Computed values

We ran DFT (LDA) on a two-dimensional (2D) nanosheet of Ge2CO2 (I-4m2, tetragonal) (layer count 1) and found that its IP is 7.90 eV.
We ran DFT (LDA) on a two-dimensional (2D) nanosheet of Bi3SbS2TeSe3 (Cm, monoclinic) (2 layers thick) and found that its theoretical direct band gap is 0.327 eV.
We ran PBE+D3(BJ) on a two-dimensional (2D) nanosheet of MoSeTe (P-3m1, trigonal) (3 layers thick) and found that its ⟨d_NN⟩ is 2.597 Å, its vertical height h between the lowest and highest atoms is 16.75 Å and its mean interlayer spacing ⟨d⟩ is 6.628 Å.
We ran DFT-PBE on W at the Ti position in alpha2-GaTi3 (1-in-18 replacement) (remark: doubtful: it includes the strain energy of another functional's geometry) and found that its energy of substitution is 0.47 eV.
We ran LAK on the (11-20) surface of InAlN2 (R3m) (5.0 Å film) (remark: doubtful: it includes the strain energy of another functional's geometry) and found that its surface energy per unit area is 1.67 J/m².
When C at the N position (site 2 of 4) in AlGa5N6 (R3, rhombohedral) (1-in-24 replacement) is calculated with SevenNet-l3i5 (machine-learned potential), the energy of substitution is 2.65 eV.
We ran DFT-PBE on beta-AlGaO3 (C2/m) and found that its ρ is 4.622 g/cc, its ⟨d_NN⟩ is 1.820 Å, its cell parameter a is 12.27 Å, its lattice parameter b is 3.023 Å, its c-axis length is 5.761 Å and its lattice parameter β (conventional cell) is 103.4 °.
We ran DFT-PBEsol on Ti2CrN3 (Immm) and found that its average volume per atom is 9.0 Å³ per atom.
We ran HSE06@PBE on ZnCdSe2 (R3m, rhombohedral) and found that its theoretical band-gap energy is 1.60 eV. As measured, ZnCdSe2 (alloy, F-43m) has a band gap of 2.1 eV (experimental value quoted from Adachi's 2009 compilation).
When a (100)-oriented slab of MoW4 (thickness ≈ 13 Å, indexed as {211} in the underlying cubic cell, Nb substituted for the outermost W) is calculated with DFT-PBEsol, the WF is 3.72 eV.
We ran DFT-PBEsol on CsSrBr3 (Pnma) and found that its cell parameter a is 8.398 Å, its lattice parameter b is 11.63 Å, its c-axis length is 8.068 Å, its ρ is 3.878 g/cc, its ⟨d_NN⟩ is 3.114 Å and its shortest interatomic distance d_min is 2.988 Å.
When neutral antisite C on the Ge sublattice in GeC7 (P-43m, cubic) (in the germanium-rich limit, using a cell of 64 atoms) is calculated with PET-OMat-S (machine-learned potential), the E_form is -4.98 eV.
We ran DFT-PBE on epsilon-SnCu3 (Pmmn, orthorhombic) (remark: doubtful: it includes the strain energy of another functional's geometry) and found that its E_form is 0.04 eV per atom. As measured, it has a formation enthalpy of -32.8 kJ/mol (orthorhombic Cu3Ti type).
We ran PET-OMat-S (machine-learned potential) on Fe3CoB2 (Fmm2) and found that its isotropic shear modulus μ (Hill approximation) is 124.0 GPa and its Young's modulus E in the Hill approximation is 316.1 GPa.
We ran DFT-PBE on the (11-20) facet of ZnMgO2 (P3m1, trigonal) (9.9 Å thick layer) and found that its IP is 5.76 eV.
When P at the O position (site 3 of 5) in coesite (silicon dioxide) (C2/c, monoclinic) (1-in-16 replacement) is calculated with DFT-r2SCAN, the cell parameter a is 7.496 Å, the lattice parameter b is 12.99 Å, the c-axis length is 7.581 Å, the average of the 2 shortest interatomic distances from the doping site is 2.167 Å and the relative change in mean atomic volume is 11.06 %.
When the (010) facet of NbTaHfC3 (Imm2, orthorhombic) (6.7 Å thick layer) is calculated with rev-vdW-DF2 (remark: doubtful: it includes the strain energy of another functional's geometry), the surface energy per unit area is 1.94 J/m².
We ran DFT-HSE06 on Cd5HgS3Se3 (Pm) and found that its theoretical band-gap energy is 1.32 eV.
When a neutral S monovacancy in tin(IV) sulfide (Fd-3m, cubic) (in the sulfur-rich limit, using a cell of 24 atoms) is calculated with PET-OMAD-S (machine-learned potential), the E_form is 1.65 eV.
When cubic Laves phase Al2Sc is calculated with DFT-PBEsol, the density of states within about 0.4 eV of the Fermi energy is 0.547 states/eV per atom.
When the (111) facet of AuCu3-type Pb3La (5.7 Å thick layer) is calculated with DFT-PBE, the ⟨d_NN⟩ is 3.420 Å, the separation of the film's two opposite outermost atomic planes is 2.856 Å and the shortest interatomic distance d_min is 3.394 Å.
When the (001) surface of Zr2N (P42/mnm) (6.5 Å film) is calculated with PET-OMat-S (machine-learned potential), the surface energy per unit area is 2.01 J/m².
We ran rev-vdW-DF2 on PtNiO4 (P2/m, monoclinic) and found that its cell parameter a is 4.219 Å, its lattice parameter b is 2.992 Å, its c-axis length is 5.169 Å, its ρ is 8.085 g/cc, its ⟨d_NN⟩ is 1.926 Å and its lattice parameter β (conventional cell) is 90.36 °.
We ran DFT-r2SCAN on the (11-20) facet of Na6SbBi (P-6m2, hexagonal) (13.6 Å thick layer) and found that its electron affinity (EA) is 3.25 eV.
When the (100) facet of orthorhombic nickel monosilicide (Pnma, orthorhombic) (5.1 Å thick layer) is calculated with r²SCAN+rVV10, the density of states within about 0.2 eV of the Fermi energy is 0.698 states/eV per atom.
When a neutral S monovacancy in a sheet of WSSe (calculated in a cell of 36 atoms) is calculated with DFT-PBEsol (remark: doubtful), the electron affinity (EA) is 3.75 eV.
When ZnMgGe2O6 (R3, rhombohedral) is calculated with optB88-vdW, the theoretical largest spacing between adjacent energy levels near the Fermi level is 3.059 eV and the theoretical gap between the highest occupied and lowest unoccupied levels is 3.059 eV.
We ran DFT-PBE on TiPdSi2 (Pmc21) (remark: doubtful: it includes the strain energy of another functional's geometry) and found that its E_form is -0.48 eV per atom.
We ran PBE+D3 on the (11-20) facet of Cd2SeTe (R3m, rhombohedral) (4.5 Å thick layer) and found that its electron affinity (EA) is 3.49 eV.
We ran DFT-PBEsol on the (100) facet of MoWSi4 (C2/m, monoclinic) (11.7 Å thick layer) and found that its surface energy per unit area is 2.73 J/m².
We ran MS2 on Al3CuNiPt (P4mm, tetragonal) and found that its density of states within about 0.4 eV of the Fermi energy is 0.300 states/eV per atom.
When a (11-20)-oriented slab of TaTiC (ca. 9 Å thick, outermost tantalum exchanged for aluminum) is calculated with DFT-PBEsol, the density of states within about 0.2 eV of the Fermi energy is 0.593 states/eV per atom.